DFT results

| Crystal | Space group | System | lab value | Theory | Remark | Result |
|---|---|---|---|---|---|---|
| trigonal MgCd2ZnS4 | P3m1 | under uniaxial strain of +0.8% in the [11-20] direction | - | PBEsol | - | cell length a 4.002 angstrom; unit cell dimension c 26.21 angstrom; density 4.021 g/cm3; mean nearest-neighbor separation 2.428 angstrom; minimum first-shell distance around Cd 2.495 angstrom; longest Cd bond length in the first coordination shell 2.526 angstrom |
| monoclinic Cd3In2SnO8 | Cm | - | - | SevenNet-l3i5+D3(BJ) (machine-learned potential) | - | lowest zone-center optical phonon frequency (negative if imaginary) 46.46 cm-1 |
| cubic PdNiSi | F-43m | - | - | PBE | - | V/N 14.7 Å³/atom |
| monoclinic IrCoNi2Si4 | Pm | - | - | GFN1-xTB (tight binding) | doubtful: it relaxed to a cell whose proportions differ from the given one's by over 8% | lowest zone-center optical phonon frequency (negative if imaginary) 93.41 cm-1 |
| monoclinic InAlN2 | Cm | - | - | PET-OMAD-S (machine-learned potential) | - | enthalpy of formation -0.70 eV atom⁻¹ |
| trigonal Ni3ZnTa2O9 | P3c1 | - | - | PBE+U | - | cell length a 5.181 angstrom; unit cell dimension c 14.22 angstrom |
| hexagonal MoSSe | P-6m2 | at p = 1 GPa | - | PBE+D3(BJ) | - | cell length a 3.199 angstrom; unit cell dimension c 12.24 angstrom; density 6.338 g/cm3; mean nearest-neighbor separation 2.460 angstrom; minimum first-shell distance around S 2.410 angstrom; longest S bond length in the first coordination shell 2.410 angstrom |
| hexagonal FeHg3OF6 | P63mc | - | - | PBE+U | - | highest spin moment of any atom 4.300 μB |
| vacancy-ordered double perovskite Rb2SnCl6 | - | under uniaxial strain of -1.5% in the [110] direction | unstrained Rb2SnCl6 (Fm-3m): volume 28.94 Å³/atom (diffraction) | r²SCAN | - | V/N 29.1 Å³/atom |
| Rb2Na2PBr | P4mm | - | - | MS2 | doubtful: it includes the strain energy of another functional's geometry | enthalpy of formation -0.81 eV atom⁻¹ |
| monoclinic TaNbAsP | Cm | +1.5% uniaxial deformation along [010], cell otherwise fixed | - | PET-OMAD-S (machine-learned potential) | - | energy relative to the unstrained structure 3.359 meV atom⁻¹; uniaxial stress σ (positive in tension) 4.257 GPa |
| La5AlO9 | R3 | - | - | MACE-MPA-0 (machine-learned potential) | - | arithmetic mean of the Voigt and Reuss shear moduli 17.72 GPa; Young's modulus E in the Hill approximation 50.27 GPa; elastic stiffness constant C11 153.6 GPa; elastic stiffness constant C12 93.38 GPa; elastic stiffness constant C13 77.66 GPa; elastic stiffness constant C33 131.0 GPa |
| CuPt-ordered Ga2PAs | - | under uniaxial strain of +1% in the [11-20] direction | unstrained Ga2PAs (alloy, F-43m): band gap 2.0 eV (300 K) | HSE06@PBE | - | calculated bandgap 1.42 eV |
| monoclinic Li2Fe4OF8 | Cc | - | - | PBE+U | - | highest spin moment of any atom 3.770 μB |
| monoclinic CoNi7Si3Ge | Pm | under uniaxial strain of +2.4% in the [001] direction | - | PBEsol | - | V/N 10.9 Å³/atom |
| tetragonal IrNi3Si8 | P4/mmm | - | - | r²SCAN | - | V/N 13.5 Å³/atom |
| pyrite-type PtSb2 | Pa-3 | +3% biaxial strain in the (001) plane | - | r2SCAN+rVV10 | - | D(E) averaged from about 0.4 eV below to about 0.4 eV above E_F 0.192 states/eV per atom |
| monoclinic HfTa3C4 | C2/m | - | - | LDA | doubtful: it includes the strain energy of another functional's geometry | enthalpy of formation -0.82 eV atom⁻¹ |
| tetragonal BaCuRuAs2 | I-4m2 | under biaxial strain of +1% in the (001) plane | - | r²SCAN | - | V/N 21.5 Å³/atom |
| rhombohedral SnGeSi6 | R3m | - | - | GFN1-xTB (tight binding) | - | arithmetic mean of the Voigt and Reuss shear moduli 36.89 GPa; Young's modulus E in the Hill approximation 96.29 GPa; elastic stiffness constant C11 136.2 GPa; elastic stiffness constant C12 60.89 GPa; elastic stiffness constant C13 52.63 GPa; elastic stiffness constant C33 136.2 GPa |
| TiSnTaS6 | - | free-standing 2D crystal, +1.2% equibiaxial in-plane strain | - | r²SCAN | - | calculated bandgap 0.00 eV |
| orthorhombic Mg2SnSe3 | Immm | constrained to the Mg2SnS3 lattice | - | PBE | - | calculated minimum direct band gap 0.782 eV |
| hexagonal WMoRu6 | P-6m2 | under biaxial strain of +1% in the (0001) plane | - | PBEsol | - | V/N 14.0 Å³/atom |
| MgCu2-type ZrZn2 | - | - | - | PW91 | - | D(E) averaged from about 0.2 eV below to about 0.2 eV above E_F 1.241 states/eV per atom |
| orthorhombic Sc2InY2N5 | Immm | at p = 6 GPa | - | PBEsol | - | cell length a 3.272 angstrom; b lattice parameter 4.626 angstrom; unit cell dimension c 16.36 angstrom; density 6.069 g/cm3; mean nearest-neighbor separation 2.269 angstrom; average of the 6 shortest interatomic distances from the Y site 2.335 angstrom |
| tetragonal GeBiSbSe4 | I-4m2 | - | - | PBEsol | - | V/N 26.3 Å³/atom |
| shandite Co3InSnS2 | - | - | - | HSE06 | - | calculated bandgap 0.93 eV |
| rhombohedral ZnSiN2 | R3m | - | - | r²SCAN | - | m_e* 0.25 m0 |
| trigonal PdNiBi2 | P-3m1 | - | - | RPBE | - | D(E) averaged from about 0.2 eV below to about 0.2 eV above E_F 0.606 states/eV per atom; Fermi velocity averaged over the Fermi surface 6.408 10⁵ m/s |
| cubic HfSn5N8 | F-43m | - | - | PBE | - | calculated bandgap 0.96 eV |
| MoTa3O8 | Cm | at 6 GPa | - | LDA | - | D(E) averaged from about 0.4 eV below to about 0.4 eV above E_F 0.228 states/eV per atom |
| orthorhombic GeZrO3 | Amm2 | - | - | LDA | - | enthalpy of formation -2.64 eV atom⁻¹ |